Q: What does MS0 give for Ti2Pt2InSb (I-42d, #122)?
A: The formation enthalpy is -0.9 eV atom⁻¹.

Q: What does r²SCAN give for the (11-20) facet of Ca2Mg2Cu (R-3m, #166) (10.4 Å thick film)?
A: The surface energy σ is 0.7 J/m².

Task: estimate the MACE-MPA-0 (machine-learned potential) result for Y substituting for La (site 4 of 4) in Ba3La4O9 (R3) (1 in 8).
Answer: substitution energy E_sub -0.5 eV

Task: estimate the SevenNet-0 (machine-learned potential) result for Mg-site Sc in Ca2MgCu4 (I4/mcm, #140) (1-in-4 replacement).
Answer: substitution energy E_sub -0.1 eV

Q: What does PBEsol+D3(BJ) give for SrCaZn2Cl8 (I-4)?
A: The highest Gamma-point phonon wavenumber of the calculated cell is 305.1 1/cm and the energy of mixing ΔE_mix (reference states: SrZnCl4 and CaZnCl4, both in space group I41/a) is 3.086 meV/atom.

Q: What does GGA-PBEsol give for Sn-site vanadium in BaCu2SnSe4 (Ama2, #40) (1-in-4 replacement)?
A: The total spin magnetic moment of the cell is 1 Bohr magnetons and the largest single-site spin moment (m_max) is 1.082 Bohr magnetons.

Q: What does r²SCAN give for a neutral O interstitial defect in Sc4CoPd2Zn (R-3m, #166) (simulation box of 32 atoms)?
A: The largest host-atom relaxation distance is 0.487 Å.

Experiment gives MgZn2O3 (alloy, P63mc) a band gap of 3.99 eV (film, optical transmission).
Q: What does LDA give for MgZn2O3 (C2221)?
A: The theoretical largest energy gap near the Fermi level is 1.384 eV and the theoretical E_gap (HOMO-LUMO) is 1.384 eV.

Task: estimate the HSE result for Sr4Cd2BiSb3 (Cm, #8).
Answer: mean atomic volume 34 Å³/atom

Task: estimate the HSEsol result for a two-dimensional crystal of Nb2W2O11 (R-3m, #166) (2 monolayers).
Answer: EA 6.4 eV

Q: What does r²SCAN give for the (010) surface of Na2PtS2 (Immm) (13.2 Å film)?
A: The ⟨d_NN⟩ is 2.528 Å, the slab thickness between the outermost nuclei is 12.53 Å and the minimum nearest-neighbour distance is 2.347 Å.

Task: estimate the EAM (force field) result for PtNi4Cu4 (I4/mmm, #139).
Answer: mean atomic volume 11 Å³/atom

Q: What does HSE give for B-site N in Cr2NiB2 (P4/mbm, #127) (1-in-16 replacement) (remark: doubtful: it includes the strain energy of another functional's geometry)?
A: The substitution energy E_sub is 2.4 eV.

Task: estimate the r²SCAN+SOC result for vanadium-site Ti (13-fold site) in V3Pd2 (I4/mmm, #139) (1-in-15 replacement) (remark: doubtful: it includes the strain energy of another functional's geometry).
Answer: substitution energy E_sub -0.4 eV

Task: estimate the LDA result for TiNb2WAl12 (Cmm2).
Answer: DOS within ~0.4 eV of E_F 0.221 states/eV per atom

Task: estimate the HSE result for Ba2Al8SeS13 (P1, #1).
Answer: unit cell dimension a 5.944 Å, unit-cell parameter b 6.264 Å and c lattice constant 15.02 Å

Q: What does revTPSS give for Ti2Mn8AlGa (P-4m2, #115)?
A: The DOS within ~0.4 eV of E_F is 1.231 states/eV per atom.

Task: estimate the DD-r²SCANH result for a neutral vacancy on the P sublattice in Na2AgPO4 (I-42m, #121) (simulation box of 32 atoms).
Answer: theoretical E_gap (HOMO-LUMO) 2.990 eV, total spin magnetic moment of the cell 1 Bohr magnetons and largest single-site spin moment (m_max) 0.573 Bohr magnetons

Task: estimate the MACE-MPA-0+D3(BJ) (machine-learned potential) result for HfPt2S3Se3 (Cm, #8).
Answer: formation enthalpy -0.7 eV atom⁻¹

Task: estimate the r²SCAN+D3(BJ) result for the (110) facet of CaInN (P4/nmm, #129) (10.2 Å thick film) (remark: doubtful).
Answer: DOS within ~0.2 eV of E_F 0.152 states/eV per atom

Q: What does HSE give for a (10-10)-oriented film of Ti2ZnN (thickness of about 13 Å, with substitution of the outermost Ti by Zr)?
A: The DOS within ~0.2 eV of E_F is 0.364 states/eV per atom.

Q: What does HSE06+D3(BJ) give for S-site P (site 2 of 2) in SeS (P212121, #19) (1-in-16 replacement)?
A: The theoretical E_gap (HOMO-LUMO) is 0.920 eV, the total spin magnetic moment of the cell is 1 Bohr magnetons and the largest single-site spin moment (m_max) is 0.283 Bohr magnetons.

Task: estimate the PET-OMAD-S (machine-learned potential) result for Ti4MoIr5 (P4/mmm, #123).
Answer: incompressibility 245 GPa

Task: estimate the AM05 result for a neutral O self-interstitial in K3TiTa2O9 (P-3m1, #164) (simulation box of 30 atoms).
Answer: DOS within ~0.4 eV of E_F 0.254 states/eV per atom

Q: What does rVV10 give for neutral antisite Te on the Se sublattice (site 1 of 3) in Pt5S4Se3Te3 (P3m1, #156) (relative to the pure elements, supercell of 45 atoms)?
A: The E_f is 0.2 eV.

Task: estimate the HSE result for O substituting for F in NiRhF6 (R-3) (4.17% O).
Answer: largest single-site spin moment (m_max) 1.808 Bohr magnetons

Q: What does PET-OMAD-S (machine-learned potential) give for the (110) surface of Ca4Mg (I4/m) (20.3 Å film)?
A: The surface energy σ is 0.4 J/m².

Task: estimate the r²SCAN+SOC result for Al-site Sn in Ti3Ir2NiAl3 (P-62m, #189) (1-in-9 replacement) (remark: doubtful: it includes the strain energy of another functional's geometry).
Answer: substitution energy E_sub 0.7 eV

Q: What does GGA-PBEsol give for neutral antisite Cu on the Pt sublattice in Pt2NiCu5 (Pbam, #55) (simulation box of 32 atoms)?
A: The DOS within ~0.4 eV of E_F is 0.749 states/eV per atom.

Task: estimate the HSE result for a (110) film of Pd2Au8Ag (about 8 Å thick (on the ordered crystal's own axes)).
Answer: theoretical band gap E_g 0.0 eV

Q: What does GGA-PBEsol give for the (001) facet of kullerudite (NiSe2) (7.3 Å thick film)?
A: The work function Φ is 4.9 eV.

Task: estimate the HSE result for neutral antisite Mo on the Al sublattice (next to 6 Al, 3 Mo and 3 Nb) in Nb2MoAlC2 (P3m1, #156) (simulation box of 48 atoms).
Answer: DOS within ~0.4 eV of E_F 0.317 states/eV per atom